First-principles data

Q: What does optPBE-vdW give for Ti5Ir6Zn (Immm) (remark: doubtful: it includes the strain energy of another functional's geometry)?
A: The E_form is -0.81 eV atom⁻¹.

Q: What does r2SCAN+SOC give for Sb2TaTi5 (P-4m2, no. 115)?
A: The density of electronic states g(E) within roughly 0.4 eV on either side of the Fermi level is 1.294 states/eV per atom.

Task: estimate the PBEsol result for a slab model of the (100) surface of Pd2V (thickness ≈ 12 Å).
Answer: E_vac − EF 4.45 eV

Q: What does PBEsol+D3(BJ) give for the (010) surface plane of O2Te (Fdd2, no. 43) (thickness t = 13.2 Å) (remark: doubtful: it includes the strain energy of another functional's geometry)?
A: The surface formation energy is 0.88 J m⁻².

Q: What does LDA give for a sheet of NbSe2Cl2 (P-1) (2 layers)?
A: The theoretical Eg is 1.06 eV.

Q: What does HSE06 give for the As_Se defect (site 5 of 6) in ordered Mg0.5Cd0.5Se (P3m1, no. 156) (1 out of 24)?
A: The theoretical widest gap in the density of states around EF is 1.535 eV, the theoretical E_gap (HOMO-LUMO) is 0.000 eV, the total spin magnetic moment of the cell is 1 Bohr magnetons and the largest on-site spin moment is 0.339 Bohr magnetons.

Task: estimate the r2SCAN result for HfMg2Sc3 (P4/mmm, no. 123).
Answer: density of electronic states g(E) within roughly 0.4 eV on either side of the Fermi level 0.983 states/eV per atom

Q: What does PBEsol give for the (11-20) surface plane of HgTe3Zn2 (P3m1, no. 156) (thickness t = 4.4 Å)?
A: The surface formation energy is 0.22 J m⁻².

Task: estimate the LAK result for the (11-20) surface plane of ordered Ga0.25Al0.75As0.5Sb0.5 (P3m1, no. 156) (thickness t = 10.4 Å).
Answer: electron affinity (EA) 3.70 eV

Q: What does PBEsol give for ScTe (P6_3/mmc, no. 194)?
A: The volume is 24.3 A^3/atom.
In experiments on it, the volume is 24.71 Å³/atom (293 K, diffraction).

Q: What does r2SCAN give for the (010) surface plane of Al6CoGa2 (Immm, no. 71) (thickness t = 11.9 Å)?
A: The surface formation energy is 1.29 J m⁻².

Task: estimate the HSE06 result for the neutral Zn_Hg defect (site 1 of 2) in HgS3Zn2 (R3, no. 146) (supercell size: 24 atoms).
Answer: theoretical widest gap in the density of states around EF 2.174 eV and theoretical E_gap (HOMO-LUMO) 2.174 eV